Sr4In2Au6Sn7Ge [I-42m] by HSE06 (remark: doubtful: the cell and its end members may not have kept one structure) => alloy formation enthalpy from the P-4m2 parent compounds Sr2InAu3Sn4 and Sr2InAu3Ge4 10.16 meV/atom
Ag3PO4 [R3c] by HSE12s => 50th-percentile optical transition energy 9.981 eV
LiCoPO4 [C2/c], neutral Co_Li defect, 42-atom cell by HSE06 (remark: doubtful) => calculated widest DOS gap near the Fermi level EF 1.406 eV [experiment: undoped LiCoPO4 (Pnma): optical gap = 4.6 eV (powder, main absorption edge in diffuse reflectance)]
Pb2CdSeTe2 [C2/m], (110) surface, 8.3 Å film by vdW-DF3-opt2 => VBM depth below vacuum 4.98 eV
Nb2AsP [Cm], Hf_Nb defect (site 3 of 6), 8.33% Hf by optB88-vdW => DOS near EF (about ±0.4 eV) 0.441 states/eV per atom
corundum-type V2O3 [R-3c], (11-20) surface, 4.8 Å film by HSE06 (remark: doubtful: it includes the strain energy of another functional's geometry) => surface energy γ 1.59 J/m^2
Sr3Ag2Ga7 [C2/m], neutral v_Ga defect (7-fold site), 36-atom cell by r²SCAN+D3(BJ) => DOS near EF (about ±0.4 eV) 0.371 states/eV per atom
Hf4N5 [I4/m], P_N defect (4-fold site), 1 in 20 by r²SCAN+SOC (remark: doubtful: it includes the strain energy of another functional's geometry) => substitutional energy 2.44 eV